DFT results

When a (110) film of CoSi2 (about 8 Å thick, with Cu for the outermost Si) is calculated with BLYP, the magnetization M is 0.03 μ_B/atom.
When the (100) surface of anhydrite (CaSO4) (Cmcm) (7.0 Å film) is calculated with DFT (LDA), the electron affinity is 2.14 eV.
When orthorhombic Co1 Ni1 Si2 Ti2 (Pmn21) is calculated with PET-OMat-S (machine-learned potential) (remark: without LO-TO splitting), the highest Γ-point phonon frequency is 425 cm⁻¹.
When a Mg atom occupying a Ga lattice site (Mg_{Ga}) (site 1 of 2) in monoclinic Al2 As5 Ga2 In1 (Cm) (1 of 6 replaced) is calculated with DFT (LDA) (remark: doubtful: it includes the strain energy of another functional's geometry), the substitutional energy is 0.21 eV.
We ran WC on a trigonal Co1 Ni2 Si6(11-20) slab (P-3m1) (film thickness 5.7 Å) and found that its WF is 4.89 eV.
When the (110) surface of indium(III) antimonide (InSb) (film thickness 13.8 Å) is calculated with DFT-PBEsol, the surface energy γ is 0.44 J/m^2.
We ran DFT-PBEsol on a (110) film of InAs (about 9 Å thick) and found that its electron affinity is 4.08 eV.
When a bcc iron(111) slab (film thickness 5.6 Å) is calculated with DFT-PBEsol, the computed band-gap energy is 0.00 eV. As measured, bulk Fe (Im-3m) has a band gap of 0 eV (a metal, no gap).
When the (11-20) surface of PbSb2O6-type CaSb2O6 (P-31m) (5.3 Å film) is calculated with HSE06@PBE, the electron affinity is 5.05 eV.
When L10 NiPd is calculated with DFT-PBEsol, the atomic volume is 12.6 Å³ per atom.
When an orthorhombic ordered Ta0.5Nb0.5(010) slab (Cmmm) (film thickness 13.9 Å) is calculated with DFT-PBEsol, the surface energy γ is 2.45 J/m^2.
When monoclinic Cl12 Pb2 Si1 Sn1 (C2) is calculated with r2SCAN+D3(BJ) (remark: doubtful), the hole effective mass mh* harmonically averaged over directions is 3.361 m₀.
When a neutral Pd antisite on the Ni site (Pd_{Ni}) in trigonal Ni1 Pd1 Si1 (P31m) (27-atom cell, μi = μi(pure element)) is calculated with DFT-r2SCAN (remark: doubtful: it includes the strain energy of another functional's geometry), the energy of formation is -0.21 eV.
When a 2H-silicon carbide(10-10) slab (P63mc) (10.7 Å thick hydrogen-passivated film) is calculated with DFT-PBE, the VBM depth below vacuum is 4.98 eV.
We ran rVV10 on the (001) surface of rock-salt CsCl (Fm-3m) (3.5 Å film) (remark: doubtful: it includes the strain energy of another functional's geometry) and found that its surface energy γ is 0.18 J/m^2.
When orthorhombic ordered Sn0.25Si0.75O2 (Pmmm) is calculated with DFT-PBEsol, the atomic volume is 9.0 Å³ per atom.
We ran BLYP on a (010) film of TaMo (about 14 Å thick ({110} on the underlying cubic axes), with Ti for the outermost Ta) and found that its WF is 4.10 eV.
We ran DFT-PBE on monoclinic ordered Sn0.5Ge2.5N4 (Pm) and found that its effective mass of electrons is 0.22 m₀.
When the (110) surface of cubic vanadium monoboride (VB) (Fm-3m) (film thickness 6.1 Å) is calculated with DFT-PBE, the DOS within ~0.2 eV of EF is 1.024 states/eV per atom.
When a Ge atom occupying a Si lattice site (Ge_{Si}) in tetragonal Ca1 Mn1 Si1 (P4/nmm) (1 of 8 replaced) is calculated with DFT-r2SCAN, the DOS within ~0.4 eV of EF is 0.679 states/eV per atom, the DOS spin polarization near EF is -5.87 %, the total magnetization of the cell is 24.4 μB and the maximum atom-resolved spin moment is 3.149 μB.
When the (001) surface of nickel (Ni) (film thickness 10.4 Å) is calculated with DFT-PBE, the DOS within ~0.2 eV of EF is 1.624 states/eV per atom, the DOS spin polarization near EF is -80.46 % and the maximum atom-resolved spin moment is 0.766 μB.
We ran DFT-PBEsol on monoclinic Sb2 Sn2 Ti3 (C2/m) and found that its DOS within ~0.2 eV of EF is 0.857 states/eV per atom.
When substitutional Cd (Cd_{Al}) in aluminum (Al) (dopant: Cd, 3.7%) is calculated with DFT-r2SCAN (remark: doubtful: the k-mesh, or the interpolation on it, may be too coarse), the DOS within ~0.4 eV of EF is 0.368 states/eV per atom.
We ran DFT-HSE06 on a monoclinic Bi1 Na1 O2(001) slab (C2/c) (film thickness 4.8 Å) and found that its electron affinity is 2.10 eV.